Computed values

According to r2SCAN, V$_{2}$FePd$_{3}$ (P4/mmm) has an average volume per atom of 14 A^3/atom. At the r2SCAN+rVV10 level, BaLa7As6S2 (Pmmm) shows an average volume per atom of 29 A^3/atom. At the r2SCAN level, ScTi5N4 (C2/m) shows an average volume per atom of 12 A^3/atom. At the r2SCAN level, Ti2O (Pnnm) (no spin) shows an average volume per atom of 12 A^3/atom. At the r2SCAN+rVV10 level, CsAcO$_{2}$ (P6$_{3}$/mmc) shows an average volume per atom of 22 A^3/atom. At the HSE06 level, LiMg14InSeS15 (Amm2) shows an average volume per atom of 18 A^3/atom. According to r2SCAN, CaNi$_{8}$Zn$_{15}$ (Cm) has an average volume per atom of 14 A^3/atom. At the r2SCAN level, VO (Pmmn) shows an average volume per atom of 10 A^3/atom. As measured, VO (Fm-3m) has a volume of 8.74 Å³/atom (diffraction). At the r2SCAN+U level, Ni$_{8}$Nb$_{15}$MoO$_{48}$ (P1) shows an average volume per atom of 11 A^3/atom. According to r2SCAN, CsMo$_{4}$N$_{5}$ (P4/mmm) has an average volume per atom of 15 A^3/atom. At the r2SCAN level, NaHf2Ta2Al13Si (P4/nmm) shows an average volume per atom of 17 A^3/atom. At the r2SCAN level, Cu7Si2 (C2/c) shows an average volume per atom of 12 A^3/atom.